How well do first-principles methods describe LuPd2Si2 (I4/mmm)?

Band gap. Measurements give 0 eV (a metal, no gap). Calculations give 0.00 eV with PBEsol+SOC, 0.00 eV with rSCAN, 0.00 eV with SCAN, 0.00 eV with DFT (PBEsol), 0.00 eV with HSE06 hybrid DFT, 0.00 eV with WC, 0.00 eV with OFR2, 0.00 eV with DFT-LDA, 0.00 eV with r2SCAN meta-GGA and 0.00 eV with MS2.